First-principles data

We ran DFT-PBE on cubic tin [Pm-3m, No. 221] and found that its volume is 29.4 Å³/atom. Measurements on Sn (I41/amd) find a volume of 27.05 Å³/atom (diffraction). When orthorhombic WIrO4 [Cmmm, No. 65] (-0.8% uniaxial strain along [010]) is calculated with DFT (LDA), the volume is 10.7 Å³/atom. When monoclinic Ta3VN4O4 [Cm, No. 8] is calculated with DFT-r2SCAN, the volume is 13.0 Å³/atom. We ran DFT-r2SCAN on monoclinic In5GaAl2N8 [Cm, No. 8] and found that its volume is 13.6 Å³/atom. We ran r2SCAN+D3(BJ) on MoSeTe [P-6m2] and found that its volume is 22.8 Å³/atom. We ran MACE-MPA-0 (machine-learned potential) on orthorhombic Pb2TiSnO6 [Pmm2, No. 25] (-1% biaxial strain in the (100) plane) and found that its volume is 13.6 Å³/atom. When trigonal Zn3S2Se [P31m, No. 157] is calculated with PET-OMat-S (machine-learned potential), the volume is 21.3 Å³/atom. We ran DFT-r2SCAN on AlN [F-43m] and found that its volume is 10.5 Å³/atom. Experimentally, AlN (P63mc) has a volume of 10.43 Å³/atom (diffraction). When rhombohedral SnSb7 [R3m, No. 160] is calculated with DFT-PBE, the volume is 31.6 Å³/atom. When rhombohedral Zr2PtNiSn2 [R3m, No. 160] (+1.5% uniaxial strain along [1-100]) is calculated with PET-MAD-S 1.6 (machine-learned potential), the volume is 20.5 Å³/atom. We ran DFT-PBE on hexagonal YH2Cl [P6/mmm, No. 191] and found that its volume is 16.9 Å³/atom. When hexagonal AuNi4In3 [P-6m2, No. 187] is calculated with DFT-r2SCAN (remark: doubtful), the volume is 16.8 Å³/atom. When tetragonal CoNiAl2 [P4/mmm, No. 123] is calculated with DFT-PBE, the volume is 11.9 Å³/atom. When rhombohedral Sn2GeSi2 [R3m, No. 160] is calculated with DFT (LDA), the volume is 25.1 Å³/atom. We ran DFT-r2SCAN on cubic tungsten diphosphide [Pa-3, No. 205] and found that its volume is 17.3 Å³/atom. As measured, WP2 (Cmc21) has a volume of 14.64 Å³/atom (diffraction). We ran PET-OMat-S (machine-learned potential) on rhombohedral MnCdTe2 [R3m, No. 160] (at 2 GPa) (remark: not the ground state) and found that its volume is 32.5 Å³/atom.